Computed values

DFT (PBEsol) run on niningerite (magnesium sulfide), uniaxial strain ε = +2% along [001] finished: shear modulus (Hill average) = 53.08 GPa, Young's modulus (Hill average) = 128.7 GPa, energy relative to the unstrained cell = 2.672 meV/atom, uniaxial stress, positive in tension = 2.425 GPa, Poisson's ratio (Hill average) = 0.212
PET-OMAD-S (machine-learned potential) run on rhombohedral trinickel diselenide in R32, no. 155 finished: shear modulus (Hill average) = 51.92 GPa, Young's modulus (Hill average) = 136.1 GPa, elastic constant C11 = 204.4 GPa, elastic constant C12 = 110.2 GPa, elastic constant C13 = 65.40 GPa, elastic constant C33 = 196.6 GPa
PET-OMAD-S (machine-learned potential) run on TaW2 in I4/mmm, no. 139 finished: shear modulus (Hill average) = 94.72 GPa, Young's modulus (Hill average) = 252.4 GPa, elastic constant C11 = 379.3 GPa, elastic constant C12 = 192.2 GPa, elastic constant C13 = 189.0 GPa, elastic constant C33 = 358.2 GPa
PET-OMAD-S (machine-learned potential) run on chalcopyrite silver gallium selenide finished: shear modulus (Hill average) = 15.11 GPa, Young's modulus (Hill average) = 41.64 GPa, elastic constant C11 = 73.34 GPa, elastic constant C12 = 52.81 GPa, elastic constant C13 = 48.84 GPa, elastic constant C33 = 65.51 GPa; vs experiment: C11 = 80.1 GPa (inelastic neutron scattering), C12 = 51.6 GPa (inelastic neutron scattering), C13 = 52.6 GPa (inelastic neutron scattering), C33 = 70.7 GPa (inelastic neutron scattering)
PET-MAD-S 1.6 (machine-learned potential) run on HfMoC in P3m1, no. 156 finished: shear modulus (Hill average) = 69.74 GPa, Young's modulus (Hill average) = 188.4 GPa, elastic constant C11 = 380.6 GPa, elastic constant C12 = 101.9 GPa, elastic constant C13 = 129.3 GPa, elastic constant C33 = 419.3 GPa
PET-MAD-S 1.6 (machine-learned potential) run on KTiS2 in P-3m1 finished: shear modulus (Hill average) = 36.81 GPa, Young's modulus (Hill average) = 91.96 GPa, elastic constant C11 = 107.3 GPa, elastic constant C12 = 40.19 GPa, elastic constant C13 = 27.75 GPa, elastic constant C33 = 145.6 GPa
PET-OMAD-S (machine-learned potential) run on K2AuP in Cmcm finished: shear modulus (Hill average) = 10.26 GPa, Young's modulus (Hill average) = 26.58 GPa, Poisson's ratio (Hill average) = 0.296, longitudinal speed of sound in a polycrystal = 2.751 km/s, transverse speed of sound in a polycrystal = 1.482 km/s, elastic Debye temperature = 163.8 K
DFT (PBEsol) run on Cs2PtI6 in Fm-3m finished: shear modulus (Hill average) = 6.02 GPa, Young's modulus (Hill average) = 15.28 GPa, elastic constant C11 = 16.33 GPa, elastic constant C12 = 8.36 GPa, elastic constant C44 = 7.94 GPa
SevenNet-l3i5 (machine-learned potential) run on HfTaC2 in P-3m1 finished: shear modulus (Hill average) = 142.1 GPa, Young's modulus (Hill average) = 361.8 GPa, elastic constant C11 = 463.4 GPa, elastic constant C12 = 137.2 GPa, elastic constant C13 = 149.6 GPa, elastic constant C33 = 617.5 GPa; vs experiment: HfTaC2 (alloy, Fm-3m): Young's modulus = 549 GPa (95.7% dense)
DFT (PBEsol) run on villiaumite (sodium fluoride), under 4.5 GPa pressure finished: shear modulus (Hill average) = 38.01 GPa, Young's modulus (Hill average) = 96.58 GPa, elastic constant C11 = 153.0 GPa, elastic constant C12 = 28.60 GPa, elastic constant C44 = 27.03 GPa; vs experiment: NaF (Fm-3m) at ambient pressure: shear modulus = 30.7 GPa, C12 = 24.59 GPa (300 K); NaF (NaCl structure, Fm-3m) at ambient pressure: C11 = 96.8 GPa; NaF (cubic, Fm-3m) at ambient pressure: Young's modulus = 77 GPa (293 K, polycrystal average from single-crystal data); NaF (rocksalt, Fm-3m) at ambient pressure: C44 = 28.8 GPa (low-temperature limit)
PET-OMAD-S (machine-learned potential) run on Sn2Si in I4_1/amd, no. 141 finished: shear modulus (Hill average) = 24.48 GPa, Young's modulus (Hill average) = 65.25 GPa, elastic constant C11 = 117.9 GPa, elastic constant C12 = 37.52 GPa, elastic constant C13 = 42.64 GPa, elastic constant C33 = 104.3 GPa
PET-OMAD-S (machine-learned potential) run on Ti2RuCu in P4mm finished: shear modulus (Hill average) = 70.36 GPa, Young's modulus (Hill average) = 183.8 GPa, elastic constant C11 = 224.4 GPa, elastic constant C12 = 128.3 GPa, elastic constant C13 = 122.4 GPa, elastic constant C33 = 226.8 GPa
DFT (PBE) run on B1 potassium fluoride finished: shear modulus (Hill average) = 16.71 GPa, Young's modulus (Hill average) = 42.09 GPa, elastic constant C11 = 59.21 GPa, elastic constant C12 = 14.11 GPa, elastic constant C44 = 13.65 GPa; vs experiment: shear modulus = 16.7 GPa (NaCl structure, polycrystal, 298 K, Voigt-Reuss-Hill average of single-crystal constants, from single-crystal elastic constants), Young's modulus = 41 GPa, C11 = 65 GPa (rocksalt), C12 = 14.9 GPa (rock salt, single crystal), C44 = 12.5 GPa (rocksalt)
DFT (PBEsol) run on rock-salt lead telluride finished: shear modulus (Hill average) = 27.12 GPa, Young's modulus (Hill average) = 67.76 GPa, elastic constant C11 = 125.6 GPa, elastic constant C12 = 4.71 GPa, elastic constant C44 = 14.79 GPa, highest zone-centre vibration of the computed cell = 81.36 cm⁻¹; vs experiment: shear modulus = 22.6 GPa, Young's modulus = 56 GPa (cubic, 293 K, polycrystal average from single-crystal data), C11 = 107.95 GPa (altaite, 298 K), C12 = 4.38 GPa (10 K, measured by Houston et al.), C44 = 13.43 GPa (altaite, 298 K)
DFT (PBEsol) run on zinc-blende GaP in F-43m finished: shear modulus (Hill average) = 53.20 GPa, Young's modulus (Hill average) = 132.1 GPa, elastic constant C11 = 134.8 GPa, elastic constant C12 = 60.43 GPa, elastic constant C44 = 67.65 GPa, Poisson's ratio (Hill average) = 0.242; vs experiment: shear modulus = 56.5 GPa, Young's modulus = 142 GPa, C11 = 141.2 GPa (zincblende, single crystal, 300 K, n-type, 1-8e16 cm-3), C12 = 62.53 GPa (single crystal, 300 K), C44 = 70.5 GPa (cubic, single crystal), Poisson's ratio = 0.305 (298 K)
DFT (PBEsol) run on Na2HgO2 in I4/mmm, no. 139 finished: shear modulus (Hill average) = 22.75 GPa, Young's modulus (Hill average) = 58.82 GPa, elastic constant C11 = 76.12 GPa, elastic constant C12 = 18.92 GPa, elastic constant C13 = 22.95 GPa
MACE-MPA-0 (machine-learned potential) run on lutetium monosulfide (LuS) in Fm-3m, no. 225, lattice parameters set to LaS values finished: shear modulus (Hill average) = 12.56 GPa, Young's modulus (Hill average) = 32.53 GPa, elastic constant C11 = 51.50 GPa, elastic constant C12 = 13.85 GPa, elastic constant C44 = 9.53 GPa, Poisson's ratio (Hill average) = 0.295
DFT-LDA run on Na4HI3 in Pm-3m finished: shear modulus (Hill average) = 11.11 GPa, Young's modulus (Hill average) = 28.28 GPa, highest zone-centre vibration of the computed cell = 261.7 cm⁻¹, Poisson's ratio (Hill average) = 0.273, longitudinal speed of sound in a polycrystal = 3.216 km/s, transverse speed of sound in a polycrystal = 1.798 km/s
PET-OMAD-S (machine-learned potential) run on Nb2MoB6 in R-3m, no. 166 finished: shear modulus (Hill average) = 174.8 GPa, Young's modulus (Hill average) = 427.4 GPa, highest zone-centre vibration of the computed cell = 815.7 cm⁻¹, energy of mixing from NbB2 and MoB2 in the P6/mmm structure = 5.550 meV/atom, Poisson's ratio (Hill average) = 0.222, longitudinal speed of sound in a polycrystal = 8.271 km/s
DFT (PBEsol) run on B2NP in P-4m2, -0.5% uniaxial strain along [001] finished: shear modulus (Hill average) = 215.5 GPa, Young's modulus (Hill average) = 494.7 GPa, elastic constant C11 = 516.1 GPa, elastic constant C12 = 41.52 GPa, elastic constant C13 = 122.9 GPa
PET-OMAD-S (machine-learned potential) run on Ru2P in Fm-3m finished: shear modulus (Hill average) = 62.70 GPa, Young's modulus (Hill average) = 172.3 GPa, elastic constant C11 = 446.6 GPa, elastic constant C12 = 118.6 GPa, elastic constant C44 = 28.58 GPa, Poisson's ratio (Hill average) = 0.374
PET-OMAD-S (machine-learned potential) run on LaPd2Pb in P4/mmm finished: shear modulus (Hill average) = 14.22 GPa, Young's modulus (Hill average) = 40.40 GPa, highest zone-centre vibration of the computed cell = 118.9 cm⁻¹, Poisson's ratio (Hill average) = 0.421, longitudinal speed of sound in a polycrystal = 3.121 km/s, transverse speed of sound in a polycrystal = 1.154 km/s
DFT (PBEsol) run on magnesium germanium nitride (MgGeN2) in R3m, no. 160 finished: shear modulus (Hill average) = 69.96 GPa, Young's modulus (Hill average) = 179.7 GPa, elastic constant C11 = 260.9 GPa, elastic constant C12 = 93.27 GPa, elastic constant C13 = 59.34 GPa
DFT (PBEsol) run on AlBN2 in R3m, +3% biaxial strain in the (0001) plane finished: shear modulus (Hill average) = 110.3 GPa, Young's modulus (Hill average) = 281.5 GPa, elastic constant C11 = 313.8 GPa, elastic constant C12 = 178.1 GPa, elastic constant C13 = 78.36 GPa
PET-OMAD-S (machine-learned potential) run on MgTiS3 in R-3, no. 148 finished: shear modulus (Hill average) = 31.21 GPa, Young's modulus (Hill average) = 82.45 GPa, elastic constant C11 = 121.0 GPa, elastic constant C12 = 58.08 GPa, elastic constant C13 = 54.94 GPa, elastic constant C33 = 113.5 GPa
PET-MAD-S 1.6 (machine-learned potential) run on w-boron nitride in P6_3mc, no. 186 finished: shear modulus (Hill average) = 376.0 GPa, Young's modulus (Hill average) = 839.3 GPa, elastic constant C11 = 913.7 GPa, elastic constant C12 = 126.6 GPa, elastic constant C13 = 44.53 GPa, elastic constant C33 = 1022 GPa; vs experiment: BN (cubic (c-BN), F-43m): shear modulus = 405 GPa; BN (hexagonal, P63/mmc): Young's modulus = 85.5 GPa (ceramic, 298 K, hot-pressed, parallel to pressing direction)
SevenNet-l3i5 (machine-learned potential) run on Ti2HfCN2 in I4mm, no. 107 finished: shear modulus (Hill average) = 149.1 GPa, Young's modulus (Hill average) = 374.7 GPa, elastic constant C11 = 474.0 GPa, elastic constant C12 = 178.9 GPa, elastic constant C13 = 144.5 GPa, elastic constant C33 = 432.7 GPa
PBE+D3(BJ) run on GeSSe in P3m1 finished: shear modulus (Hill average) = 21.74 GPa, Young's modulus (Hill average) = 55.11 GPa, elastic constant C11 = 124.9 GPa, elastic constant C12 = 43.80 GPa, elastic constant C13 = 17.07 GPa, elastic constant C33 = 33.36 GPa
PET-OMAD-S (machine-learned potential) run on wurtzite InSb in P63mc finished: shear modulus (Hill average) = 19.27 GPa, Young's modulus (Hill average) = 50.66 GPa, elastic constant C11 = 70.78 GPa, elastic constant C12 = 33.95 GPa, elastic constant C13 = 29.22 GPa, elastic constant C33 = 83.71 GPa; vs experiment: InSb (F-43m): shear modulus = 22.1 GPa (isotropic average of measured elastic constants); InSb (zincblende, F-43m): Young's modulus = 61.9 GPa (isotropic polycrystal average)
DFT (PBEsol) run on In2GaPAs2 in I-4m2, no. 119 finished: shear modulus (Hill average) = 32.42 GPa, Young's modulus (Hill average) = 82.96 GPa, elastic constant C11 = 111.5 GPa, elastic constant C12 = 27.50 GPa, elastic constant C13 = 48.23 GPa, elastic constant C33 = 92.88 GPa
DFT (PBEsol) run on HfNiGe in F-43m, no. 216 finished: shear modulus (Hill average) = 90.56 GPa, Young's modulus (Hill average) = 228.3 GPa, elastic constant C11 = 273.9 GPa, elastic constant C12 = 101.4 GPa, elastic constant C44 = 93.54 GPa, highest zone-centre vibration of the computed cell = 252.2 cm⁻¹
PET-OMAD-S (machine-learned potential) run on NaBi in P4/mmm finished: shear modulus (Hill average) = 15.08 GPa, Young's modulus (Hill average) = 38.77 GPa, elastic constant C11 = 77.74 GPa, elastic constant C12 = 8.90 GPa, elastic constant C13 = 15.39 GPa, elastic constant C33 = 43.09 GPa